formula & symmetry & case & theory & remark & result & observed \\
\hline
HgZn$_{7}$Se$_{4}$S$_{4}$ & Pm & (001) plane strained biaxially by +1% & PBE & - & mean atomic volume 23.0 Å3/atom & - \\
Sn$_{2}$HfGeSi$_{2}$N$_{8}$ & Cm & - & HSE06@PBE & - & calculated direct band gap 2.231 eV & - \\
Li$_{4}$ZrTiSi$_{2}$O$_{10}$ & P4mm & (001) plane strained biaxially by +2.4% & PBEsol & - & reciprocal of the direction-averaged inverse hole effective mass 1.488 m0; strain energy per atom 7.002 meV/atom; ⟨σ$_{∥}$⟩ (tension positive) 4.491 GPa & - \\
Ge$_{2}$SnTiO$_{6}$ & Pmm2 & - & PBE & doubtful & reciprocal of the direction-averaged inverse hole effective mass 0.852 m0 & - \\
tetragonal barium titanate & - & - & PBEsol & - & total-energy difference E − E_Pm$\bar{3}$m -3.13 meV/atom & - \\
Mg$_{2}$GeSnO$_{6}$ & Cc & (100) plane strained biaxially by +0.5% & PBE & - & electron band mass 0.35 m0 & - \\
Na2MgVF8 & I-4 & - & r2SCAN & - & maximum spin magnetic moment on a single atom 0.990 Bohr magnetons & - \\
Cd4AsPCl2 & Pm & Pm order with 62% unlike pairs & PBEsol & - & total energy with respect to the Pm configuration with 46% unlike-atom pairs -90.58 meV/atom & - \\
manganese palladium germanide MnPdGe & P$\bar{6}$2m & moments aligned ferromagnetically & r2SCAN & - & mean atomic volume 15.4 Å3/atom & MnPdGe (P-62m): volume 15.17 Å³/atom (diffraction) \\
Fe$_{3}$Co intermetallic & Cmmm & -3% axial strain in the [010] direction & PBE & - & mean atomic volume 11.4 Å3/atom & - \\
bismuth manganese vanadium oxide BiMn$_{2}$VO$_{7}$ & Cm & +2% (001) biaxial strain, out-of-plane dimension fixed & LAK & - & maximum spin magnetic moment on a single atom 3.792 Bohr magnetons & - \\
zinc-blende CdSe & F-43m & - & MS2 & - & electron band mass 0.09 m0 & CdSe (F-43m): electron mass 0.119 m_e (film, doped, 10.5 nm, 4.2 K, cyclotron resonance) \\
TiSiC2 & P63mc & - & PET-MAD-S 1.6 (machine-learned potential) & - & mean atomic volume 11.7 Å3/atom & - \\
TaWS$_{3}$Se & P3m1 & (0001) plane strained biaxially by +2% & LDA & - & average DOS within approximately ±0.2 eV of the Fermi level 0.429 states/eV per atom & - \\
NbMo intermetallic & Pm$\bar{3}$m & - & r2SCAN & without LO-TO splitting & highest optical phonon frequency at Γ 254 cm-1 & - \\
strontium lead tin oxide SrPbSn$_{2}$O$_{6}$ & P4/mmm & constrained to the SrCaSn$_{2}$O$_{6}$ lattice & r2SCAN & - & calculated bandgap energy 2.54 eV & - \\